DFT results

Ta2Nb4OsAu2 in I4/mmm was studied in r2SCAN meta-GGA, where its net magnetic moment μ equals 0.00 μB per atom. Within DFT (PBE), MnCoB$_2$ in #11 is found to have a net magnetic moment μ of 0.49 μB per atom. Measurements on Co0.5Mn0.5B (alloy, Pnma) find a saturation moment per atom of 0.4245 μB (VSM). ZrRh$_3$B$_2$ in #191 was studied in r2SCAN meta-GGA, where its net magnetic moment μ equals 0.00 μB per atom. Within r2SCAN meta-GGA, Ag$_2$NiO$_4$ in #74 is found to have a net magnetic moment μ of 0.00 μB per atom. Within r2SCAN meta-GGA, Heusler LiPd$_2$Ge in #225 is found to have a net magnetic moment μ of 0.00 μB per atom. GdNi$_2$RhB in #123 was studied in r2SCAN meta-GGA, where its net magnetic moment μ equals 1.47 μB per atom. Within DFT (PBE), NaAg$_2$TaO$_4$ in #15 is found to have a net magnetic moment μ of 0.00 μB per atom. Within DFT (PBEsol), Li$_2$WO$_4$(IV) is found to have a net magnetic moment μ of 0.00 μB per atom. IBr$_2$Cl$_5$ in #1 was studied in rVV10, where its net magnetic moment μ equals 0.00 μB per atom. Within r2SCAN meta-GGA, BaCeO$_3$ in #74 is found to have a net magnetic moment μ of 0.00 μB per atom. Within r2SCAN+rVV10, Y3Bi5Se12 in Cm is found to have a net magnetic moment μ of 0.00 μB per atom. Within r2SCAN meta-GGA, Sr$_2$YbSbO$_6$ in #14 is found to have a net magnetic moment μ of 0.10 μB per atom.